DFT results

Nb2Mn2FeAl (Cmcm) / MS0 (remark: doubtful: it includes the strain energy of another functional's geometry) / ΔEf: -0.2 eV atom⁻¹
CsHBr2 (I4/mcm, no. 140), shear strain of +2.25% between the [110] and [001] directions / LDA / harmonic average of the effective mass of holes over crystal directions: 0.906 m₀ / E(ε) − E(0): 0.296 meV per atom / shearing stress (τ): 0.138 GPa
BeHgZn8Se6Te4 (C2) / HSE06 / ΔEf: -0.7 eV atom⁻¹
C28H16N2 (C2/c, no. 15), at a pressure of 4.5 GPa / RS-DDH / calculated smallest direct gap: 2.591 eV
Ni3Pd2PtFe4 (P4mm, no. 99) / MACE-MPA-0 (machine-learned potential) / volume: 13 A^3/atom
Ga3Ni4In (R-3m, no. 166) / r2SCAN / density ρ: 9.023 g cm⁻³ / average nearest-neighbor distance ⟨dNN⟩: 2.466 Å / unit-cell parameter a: 4.114 Å / lattice parameter c: 21.05 Å / average distance from the In site to its 14 nearest neighbors: 2.791 Å
NiMnGe (P6_3/mmc, no. 194), spin spiral with a rotation angle of 90° / r2SCAN (remark: doubtful) / energy difference ΔE with respect to the FM-initialised solution: 24.75 meV per Mn atom
Ni3Rh (Pmmn, no. 59) / MACE-MPA-0 (machine-learned potential) / incompressibility: 207 GPa
Al5CuSe8 (F-43m, no. 216) / PBEsol / volume: 21 A^3/atom
tetragonal NbGdO4 / PBEsol / volume: 13 A^3/atom
Cd2Pd4Mg3 (P-3m1, no. 164) / PBEsol / volume: 16 A^3/atom
wurtzite InAs (P63mc), -0.8% biaxial strain in the (10-10) plane / HSE06 / calculated band gap Eg: 0.5 eV; vs expt.: InAs (wurtzite, P63mc): band gap 0.48 eV (nanostructure, 10 K, polarized photocurrent spectroscopy)